DFT results

In the lab, GaAs (F-43m) shows a volume of 22.59 Å³/atom (diffraction). According to PBE+D3(BJ), ZB gallium(III) arsenide has a volume of 23.2 A^3/atom.

According to DFT (LDA), SnSi3Ge4 (Cm) (+0.8% biaxial strain in the (001) plane) has a volume of 22.3 A^3/atom.

At the DFT (PBEsol) level, Li2PbSi (P63/mmc) (at 0.5 GPa) shows a volume of 21.4 A^3/atom.

According to DFT (PBEsol), Ag2CuIn (P3m1) (-0.75% biaxial strain in the (0001) plane) has a volume of 16.8 A^3/atom.

According to DFT (PBE), AlNiSm2O6 (No. 123) (at p = 4.5 GPa) has a volume of 10.5 A^3/atom.

At the DFT (r2SCAN) level, zinc-blende aluminium phosphide (No. 216) shows a volume of 20.6 A^3/atom.

In experiments on InAs (F-43m), the volume is 27.79 Å³/atom (diffraction). According to PBE+D3, rock-salt InAs (Fm-3m) has a volume of 23.4 A^3/atom.

According to MACE-MPA-0 (machine-learned potential), ZrAl2BaO6 (No. 123) (at p = 10 GPa) has a volume of 10.3 A^3/atom.

Experimentally, unstrained PbSe (Fm-3m) has a volume of 28.67 Å³/atom (298 K, diffraction). At the PBE+rVV10L level, clausthalite (lead(II) selenide) ((001)-plane biaxial strain: -2%) shows a volume of 28.4 A^3/atom.

According to PET-OMat-S (machine-learned potential), Ga3SbAs2 (No. 156) has a volume of 25.9 A^3/atom.

At the PET-OMat-S (machine-learned potential) level, In4Te2SeS (Fmm2) (-1% biaxial strain in the (010) plane) shows a volume of 30.7 A^3/atom.

According to PET-OMat-S+D3(BJ) (machine-learned potential), GaIn3TeSe3 (No. 156) (at p = 2 GPa) has a volume of 27.9 A^3/atom.